V2MoO8 (Cmm2): theory against experiment

Volume
- expt.: 13.18 Å³/atom (diffraction)
- calculated, SCAN: 12.87 Å³/atom
- calculated, DFT-r2SCAN: 13 Å³/atom
- calculated, MACE-MPA-0 (machine-learned potential): 14.13 Å³/atom
- calculated, DFT-PBEsol: 12.86 Å³/atom
- calculated, PET-MAD-S 1.6 (machine-learned potential): 13.33 Å³/atom
- calculated, PET-OMAD-S (machine-learned potential): 12.96 Å³/atom
- calculated, CHGNet 0.3.0 (machine-learned potential): 13.65 Å³/atom
- calculated, r2SCAN+rVV10: 12.87 Å³/atom
- calculated, DFT (LDA): 12.28 Å³/atom
- calculated, PET-OMat-S (machine-learned potential): 13.93 Å³/atom
- calculated, AM05: 13.15 Å³/atom
- calculated, PBEsol+U: 12.88 Å³/atom